First-principles data

With MACE-MPA-0 (machine-learned potential), we obtain for Cu₇InO₄ (P2/m) a modulus of rigidity (Hill average) of 9.81 GPa, a VRH Young's modulus of 28.06 GPa, a ν_VRH of 0.430, a longitudinal sound speed in the polycrystalline material of 3.631 km/s, an isotropic aggregate V_S of 1.273 km/s and a Debye temperature (elastic) of 177.7 K.

With PET-OMat-S+D3(BJ) (machine-learned potential), we obtain for CaReH9 (P63/mmc) a modulus of rigidity (Hill average) of 16.17 GPa, a VRH Young's modulus of 43.00 GPa, an elastic constant C11 of 79.50 GPa, an elastic constant C12 of 18.52 GPa, an elastic constant C13 of 22.93 GPa and an elastic constant C33 of 92.76 GPa.

With PET-OMAD-S (machine-learned potential), we obtain for Ta₅TiC₆ (P3̄m1) a modulus of rigidity (Hill average) of 159.7 GPa, a VRH Young's modulus of 405.3 GPa, an elastic constant C11 of 494.3 GPa, an elastic constant C12 of 168.2 GPa, an elastic constant C13 of 216.1 GPa and an elastic constant C33 of 446.0 GPa. In the lab, Ta5TiC6 (alloy, Fm-3m) shows a Young's modulus of 544 GPa.

With MACE-MPA-0 (machine-learned potential), we obtain for cubic perovskite SnSrO₃ a modulus of rigidity (Hill average) of 85.53 GPa, a VRH Young's modulus of 213.1 GPa, an elastic constant C11 of 273.8 GPa, an elastic constant C12 of 72.72 GPa, an elastic constant C44 of 76.78 GPa and a ν_VRH of 0.246.

Calculations on Ti₂CdNiO₆ (R3) with CHGNet 0.3.0 (machine-learned potential) yield a modulus of rigidity (Hill average) of 43.77 GPa, a VRH Young's modulus of 117.9 GPa, an elastic constant C11 of 234.7 GPa, an elastic constant C12 of 129.1 GPa, an elastic constant C13 of 80.48 GPa and an elastic constant C33 of 155.7 GPa.

With SevenNet-0 (machine-learned potential), we obtain for MnFePt6 (P4/mmm) a modulus of rigidity (Hill average) of 44.87 GPa, a VRH Young's modulus of 125.9 GPa, an elastic constant C11 of 260.1 GPa, an elastic constant C12 of 190.6 GPa, an elastic constant C13 of 195.9 GPa and an elastic constant C33 of 273.2 GPa.

With PET-OMat-S (machine-learned potential), we obtain for Zn2AsBr (P3m1) a modulus of rigidity (Hill average) of 7.62 GPa, a VRH Young's modulus of 19.97 GPa, an elastic constant C11 of 70.22 GPa, an elastic constant C12 of 37.24 GPa, an elastic constant C13 of 3.83 GPa and an elastic constant C33 of 8.91 GPa.

With PBE, we obtain for wurtzite InSb a modulus of rigidity (Hill average) of 18.71 GPa, a VRH Young's modulus of 47.92 GPa, an elastic constant C11 of 63.18 GPa, an elastic constant C12 of 25.68 GPa, an elastic constant C13 of 18.86 GPa and an elastic constant C33 of 74.83 GPa. When InSb (zincblende, F-43m) is measured, the shear modulus is 24.2 GPa (isotropic polycrystal average) and the Young's modulus is 61.9 GPa (isotropic polycrystal average).

With PET-OMAD-S+D3(BJ) (machine-learned potential), we obtain for In₅P₃As₂ (I4̄m2) a modulus of rigidity (Hill average) of 28.25 GPa, a VRH Young's modulus of 74.03 GPa, an elastic constant C11 of 110.3 GPa, an elastic constant C12 of 32.25 GPa, an elastic constant C13 of 53.14 GPa and an elastic constant C33 of 87.74 GPa.

With PET-MAD-S 1.6 (machine-learned potential), we obtain for Cd3Mg5S8 (P3m1) a modulus of rigidity (Hill average) of 18.29 GPa, a VRH Young's modulus of 49.70 GPa, an elastic constant C11 of 84.04 GPa, an elastic constant C12 of 50.05 GPa, an elastic constant C13 of 40.82 GPa and an elastic constant C33 of 96.43 GPa.

Calculations on CoAg2Cu (P-6m2) with PET-OMat-S (machine-learned potential) yield a modulus of rigidity (Hill average) of 36.25 GPa, a VRH Young's modulus of 98.63 GPa, an elastic constant C11 of 175.4 GPa, an elastic constant C12 of 108.2 GPa, an elastic constant C13 of 77.59 GPa and an elastic constant C33 of 183.8 GPa.

Calculations on InGaCu₂O₄ (P3̄m1) with MACE-MPA-0 (machine-learned potential) yield a modulus of rigidity (Hill average) of 43.82 GPa, a VRH Young's modulus of 118.1 GPa, an elastic constant C11 of 176.9 GPa, an elastic constant C12 of 83.61 GPa, an elastic constant C13 of 87.24 GPa and an elastic constant C33 of 336.9 GPa.

With PBEsol, we obtain for CdHgSe₂ (P6₃mc) a modulus of rigidity (Hill average) of 14.31 GPa, a VRH Young's modulus of 39.29 GPa, an elastic constant C11 of 72.35 GPa, an elastic constant C12 of 45.41 GPa, an elastic constant C13 of 36.89 GPa and an elastic constant C33 of 81.80 GPa.

With MACE-MPA-0 (machine-learned potential), we obtain for Sn₂Fe₅MnGe₂ (Cm) a modulus of rigidity (Hill average) of 47.03 GPa and a VRH Young's modulus of 118.4 GPa.

With WC, we obtain for AlScO₃ (R3̄) a modulus of rigidity (Hill average) of 100.3 GPa, a VRH Young's modulus of 259.3 GPa, an elastic constant C11 of 367.0 GPa, an elastic constant C12 of 171.5 GPa and an elastic constant C13 of 121.0 GPa. When AlScO3 (perovskite, Pnma) is measured, the shear modulus is 140 GPa (isotropic aggregate value).

Calculations on Co₂GdKO₆ (P4/mmm) with MACE-MPA-0 (machine-learned potential) yield a modulus of rigidity (Hill average) of 64.80 GPa, a VRH Young's modulus of 169.1 GPa, an elastic constant C11 of 200.8 GPa, an elastic constant C12 of 82.48 GPa, an elastic constant C13 of 123.9 GPa and an elastic constant C33 of 282.6 GPa.